First-principles data

## CsSrInTe3 (Cmcm)
DFT (PBE) results
density: 4.48 g/cm³
energy above competing phases: 23 meV/atom
cohesive energy: 3.04 eV/atom

## cubic Cs₃TeI (Pm3̄m)
r2SCAN+rVV10 results
formation energy: -1.20 eV per atom

## PbFCl-type GdOCl
DFT (PBE) results
formation energy: -3.06 eV per atom
lab value: formation enthalpy = -981.5 kJ/mol (solution calorimetry in 1.000 N HCl)

## BeP2O4F4 (I-4)
an optimally tuned hybrid results
calculated band gap: 11.96 eV